Calculated properties

DFT (r2SCAN) predicts that LaZn$_{2}$GeP [Cmcm, no. 63] has a volume of 20.5 Å³/atom.
PET-OMAD-S (machine-learned potential) predicts that SnSi$_{6}$C$_{2}$Ge$_{5}$ [R3m, no. 160] (1.5 GPa) has a volume of 18.4 Å³/atom.
LDA+SOC gives Mg$_{6}$SnSiNF [F$\bar{4}$3m, no. 216] a volume of 15.8 Å³/atom.
HSE06+D3 predicts that PSF3 [Pmn21] (at 2 GPa) has a volume of 16.7 Å³/atom.
mBEEF predicts that NbMoAl6 [P4/mmm] (-3% uniaxial strain along [001]) has a volume of 14.9 Å³/atom.
DFT (PBEsol) predicts that Sr2HfNbSe6 [P4/mmm] has a volume of 26.4 Å³/atom.
DFT (PBEsol) gives SrCu2Ga2 [P4/nmm] a volume of 18.3 Å³/atom.
PET-OMat-S (machine-learned potential) gives Fe$_{6}$Al$_{5}$Ge [Cmmm, no. 65] a volume of 11.9 Å³/atom.
DFT (r2SCAN) predicts that U3Si [Pm-3m] has a volume of 19.1 Å³/atom. In the lab, it shows a volume of 20.52 Å³/atom (diffraction).
DFT (r2SCAN) gives Rb2MgIBr3 [Immm] (at 6 GPa) a volume of 30.6 Å³/atom.
DFT (r2SCAN) gives TiCu2Ga [Fm-3m] a volume of 13.3 Å³/atom.
DFT (r2SCAN) predicts that Co4PtPd2Ni3 [P4mm] has a volume of 12.2 Å³/atom.